First-principles data

ZnSn4Se5 (space group I4/mmm, no. 139), under an applied pressure of 1.5 GPa; PBEsol; computed band gap 0.00 eV
Ge3SiO8 (space group C2/m, no. 12), ε = -2.4% along [001], all other strain components zero; PBEsol; effective mass of electrons 0.29 m_0
InSc2YN4 (space group P2/m, no. 10); PBEsol; lowest optical-branch frequency at the BZ center (negative for an imaginary mode) 114.2 1/cm
FePd (space group Pm-3m, no. 221), under an applied pressure of 7.5 GPa; PBE; unit-cell parameter a 3.009 Å; mass density 9.888 g/cc; mean nearest-neighbour (NN) spacing 2.606 Å; average distance from the Pd site to its 8 nearest neighbors 2.606 Å
Ga2Hg2SSe3, freestanding sheet, constrained to the In2Ga2SSe3 lattice; PBEsol (remark: doubtful); work function Φ 6.13 eV
WSSe (space group P-6m2, no. 187), ε_biax = -2% in the (0001) plane; PBE+D3(BJ); unit-cell parameter a 3.151 Å; c lattice constant 12.55 Å; mass density 9.073 g/cc; mean nearest-neighbour (NN) spacing 2.461 Å; minimum first-shell distance around S 2.407 Å; longest S bond length in the first coordination shell 2.407 Å
TaS2, freestanding sheet; PET-MAD-S 1.6 (machine-learned potential); lowest optical-branch frequency at the BZ center (negative for an imaginary mode) 217.3 1/cm
Nb2O5 (space group P2/m, no. 10); r²SCAN; average volume per atom 13.8 Å³ per atom [experiment: Nb2O5 (C2/c): volume = 11.91 Å³/atom (diffraction)]
VReSe2S2, sheet; PW91 (remark: doubtful); electron affinity (EA) 4.26 eV
La2O2Te (space group I4/mmm), on the lattice of Dy2O2Te; PBE; mean nearest-neighbour (NN) spacing 2.543 Å; average distance from the La site to its 4 nearest neighbors 2.328 Å
Al2GaN3 (space group P3m1, no. 156), sheared by +1.5% between the [11-20] and [1-100] axes; r²SCAN; effective mass of electrons 0.26 m_0
RuPdSi (space group P-62m, no. 189); r²SCAN; magnetic moment 0.19 Bohr magnetons per atom
Mo2NbZr (space group P2/m, no. 10); PBEsol; average volume per atom 17.1 Å³ per atom
PtRuMn6N2 (space group P4/mmm, no. 123), ε_biax = -0.75% in the (001) plane; PBEsol (remark: doubtful); magnetic moment 0.96 Bohr magnetons per atom
MgZnO2 (space group R-3m), -1.2% uniaxial strain along [0001]; LDA; effective mass of electrons 0.26 m_0
Pb5STe4 (space group I4/mmm, no. 139); LDA; computed band gap 0.26 eV
In4YSc3N8 (space group P3m1), -1% biaxial strain in the (11-20) plane; PBEsol; computed band gap 0.94 eV
Ga3PSb2 (space group P3m1), +3% uniaxial strain along [11-20]; PET-OMAD-S (machine-learned potential); average volume per atom 25.9 Å³ per atom
MnNa2GeS4 (space group I-42m, no. 121), ε_biax = -1.2% in the (110) plane; MACE-MPA-0 (machine-learned potential); average volume per atom 21.0 Å³ per atom
GaAlAs2 (space group P3m1, no. 156); MS2; effective mass of electrons 0.09 m_0
SnHfCd4O8 (space group P2/m, no. 10), ε_biax = -1% in the (010) plane; PBE; average volume per atom 13.2 Å³ per atom
AlGa3N3As (space group Cm); r²SCAN; average volume per atom 13.5 Å³ per atom
NbTaO4 (space group P2_1/c, no. 14), ε_biax = -0.5% in the (010) plane; PBE; average volume per atom 11.9 Å³ per atom
SnGe (space group C2/m, no. 12), ε_biax = +1.5% in the (010) plane; PBEsol; lowest optical-branch frequency at the BZ center (negative for an imaginary mode) 46.20 1/cm